{"formula": "PbCdS2", "sg": "P4/mmm", "case": "at 1.5 GPa", "xc": "SCAN", "theoretical electronic band gap [eV]": 0.00}
{"formula": "CsCl-type CsI", "sg": "No. 221", "case": "(110) biaxial strain, ε = -3.6%", "xc": "GGA-PBEsol", "theoretical electronic band gap [eV]": 3.80, "experimental value": "unstrained CsI (Pm-3m): band gap = 6.1 eV (300 K, Tl-activated scintillator)"}
{"formula": "LaSO", "sg": "No. 64", "case": "uniaxial strain ∥ [100]: +0.75%", "xc": "GGA-PBEsol", "theoretical electronic band gap [eV]": 1.29, "experimental value": "unstrained LaSO (Cmce): band gap = 2.56 eV (powder, diffuse reflectance)"}
{"formula": "Al2SeS", "sg": "No. 160", "xc": "GW (G0W0 from PBE)", "theoretical electronic band gap [eV]": 2.19}
{"formula": "InAlPAs", "sg": "No. 25", "xc": "HSE", "theoretical electronic band gap [eV]": 1.58}
{"formula": "h-BN", "sg": "P63/mmc", "case": "started as P63/mmc", "xc": "rev-vdW-DF2", "theoretical electronic band gap [eV]": 3.50, "experimental value": "band gap = 6.1 eV (h-BN)"}
{"formula": "W2Mo2S7Se", "sg": "No. 6", "xc": "HSE06@PBE", "theoretical electronic band gap [eV]": 1.25}
{"formula": "zirconium titanium oxide (ZrTi3O8)", "sg": "No. 10", "case": "(010) biaxial strain, ε = -1%", "xc": "r²SCAN", "theoretical electronic band gap [eV]": 2.40}
{"formula": "strontium ruthenium tin oxide (Sr2RuSnO6)", "sg": "No. 225", "xc": "GGA-PBEsol", "theoretical electronic band gap [eV]": 0.00}
{"formula": "magnetite (Fe3O4)", "sg": "Fd-3m", "xc": "WC", "theoretical electronic band gap [eV]": 0.00}
{"formula": "Bi2Sb2SeTe5", "sg": "No. 8", "xc": "LDA", "remark": "doubtful: the gap is so narrow that the bands may be crossed or inverted", "theoretical electronic band gap [eV]": 0.10}
{"formula": "NaKClI", "sg": "No. 160", "case": "at 2 gigapascals", "xc": "r2SCANh", "theoretical electronic band gap [eV]": 4.79}
{"formula": "SiGe5P8", "sg": "No. 6", "case": "at 3 gigapascals", "xc": "HSE", "theoretical electronic band gap [eV]": 0.36}
{"formula": "HfSnO4", "sg": "I41/amd", "xc": "HSE03", "theoretical electronic band gap [eV]": 3.87}
{"formula": "B2 VFe", "xc": "r²SCAN", "remark": "doubtful", "theoretical electronic band gap [eV]": 0.00}
{"formula": "barium bismuth tantalum oxide (Ba2BiTaO6)", "sg": "No. 148", "case": "(0001) biaxial strain, ε = -2%", "xc": "GGA-PBEsol", "theoretical electronic band gap [eV]": 2.46, "experimental value": "Ba2BiTaO6 (R-3): band gap = 3.2 eV (film, 40 nm, optical absorption)"}
{"formula": "PbGeP2", "sg": "No. 156", "case": "(0001) biaxial strain, ε = -2.4%", "xc": "PBE0", "theoretical electronic band gap [eV]": 1.06}
{"formula": "cobalt nickel silicide (CoNiSi2)", "sg": "No. 31", "case": "cell parameters taken from CoNiGe2", "xc": "r2SCAN+rVV10", "theoretical electronic band gap [eV]": 0.00}
{"formula": "Mo2S3Se", "case": "2D form, +0.5% equibiaxial in-plane strain", "xc": "HSE06@PBE", "theoretical electronic band gap [eV]": 2.21}
{"formula": "PbGeO2", "sg": "No. 99", "xc": "GW (G0W0 from PBEsol)", "theoretical electronic band gap [eV]": 1.50}
{"formula": "double perovskite Sr2NiMoO6", "sg": "No. 87", "xc": "HSE", "theoretical electronic band gap [eV]": 3.09, "experimental value": "Sr2NiMoO6 (I4/m): band gap = 2.1 eV (nanostructure, optical absorption)"}
{"formula": "PbHfO2S", "sg": "No. 123", "case": "at 7.5 gigapascals", "xc": "HSE06@PBE", "theoretical electronic band gap [eV]": 1.86}
{"formula": "Re2SSe3", "sg": "No. 187", "xc": "HSEsol", "theoretical electronic band gap [eV]": 0.00}
{"formula": "strontium calcium molybdenum oxide (Sr2CaMoO6)", "sg": "No. 225", "case": "at 8 gigapascals", "xc": "GGA-PBEsol", "theoretical electronic band gap [eV]": 2.13, "experimental value": "Sr2CaMoO6 (P21/c) at ambient pressure: optical gap = 2.7 eV (at room temperature, from the onset of optical absorption)"}
{"formula": "yttrium scandium indium nitride (Y2ScInN4)", "sg": "No. 160", "case": "biaxially strained by +1% in the (11-20) plane, cell otherwise fixed", "xc": "GGA-PBE", "theoretical electronic band gap [eV]": 0.84}
{"formula": "Mg2SnO4", "sg": "P-3m1", "xc": "PBE0", "theoretical electronic band gap [eV]": 4.39}
{"formula": "tin zinc oxide (SnZnO2)", "sg": "No. 6", "case": "at 12 gigapascals", "xc": "r2SCAN+D3(BJ)", "theoretical electronic band gap [eV]": 0.00}
{"formula": "rock-salt AgCl", "sg": "Fm-3m", "case": "-3% biaxial strain in the (111) plane", "xc": "HSE06@PBE", "theoretical electronic band gap [eV]": 2.27, "experimental value": "unstrained AgCl (rock-salt, Fm-3m): band gap = 3.3 eV (indirect)"}
{"formula": "h-ScN", "sg": "No. 194", "xc": "GW (G0W0 from PBE)", "theoretical electronic band gap [eV]": 1.43, "experimental value": "ScN (Fm-3m): band gap = 0.9 eV"}
{"formula": "Hf3Ti2Ga3", "sg": "P63/mcm", "case": "+0.8% biaxial strain in the (0001) plane", "xc": "GGA-PBEsol", "theoretical electronic band gap [eV]": 0.00}
{"formula": "Cs2Pb2Cl3Br3", "sg": "P-4m2", "xc": "HSE06@PBE", "theoretical electronic band gap [eV]": 2.19, "experimental value": "CsPbBr1.5Cl1.5 (alloy, Pnma): band gap = 2.72 eV"}
{"formula": "Fe2PF", "sg": "No. 166", "xc": "GGA-PBEsol", "theoretical electronic band gap [eV]": 0.00}